- CsRb₃Pd₂C₄ in Cm: GGA-PBEsol GH 14.12 GPa, Young's modulus (Voigt–Reuss–Hill average) 37.24 GPa, maximum phonon frequency at Γ (simulation cell) 1827 cm^-1, formation energy referenced to the P3̄m1 phases of Rb₂PdC₂ and Cs₂PdC₂ 2.804 meV/atom, Hill-averaged Poisson ratio 0.319, polycrystalline longitudinal sound velocity 3.608 km s⁻¹
- L21 ScCu₂Ga: SCAN calculated electronic band gap 0.00 eV
- InB₂N₃ in P3m1: GGA-PBEsol bulk elastic modulus 230 GPa
- TiWMoNi in F4̄3m: GGA-PBEsol bulk elastic modulus 232 GPa
- MoP in P6̄m2, at a pressure of 2 GPa: GGA-PBEsol ρph(300 K) in the ab plane 11.16 micro-ohm cm, phonon-limited resistivity along the c axis at 300 K 8.065 micro-ohm cm, λ 0.264, average distance an electron travels between collisions at 300 K 11.52 nm
- zinc blende AlSb, at a pressure of 2 GPa: WC cell volume per atom 28.5 Å^3/atom [expt.: AlSb (F-43m) at ambient pressure: volume 28.86 Å³/atom (diffraction)]
- rock salt LaS, (001) in-plane biaxial strain of +2%: r²SCAN cell volume per atom 26.4 Å^3/atom [expt.: unstrained LaS (Fm-3m): volume 24.24 Å³/atom (diffraction)]
- Hf₂TiNbN₄ in I4̄m2: GGA-PBEsol DOS within ~0.2 eV of EF 0.405 states/eV per atom, GH 168.5 GPa, Young's modulus (Voigt–Reuss–Hill average) 424.7 GPa, C11 650.6 GPa, C12 118.4 GPa, C13 116.9 GPa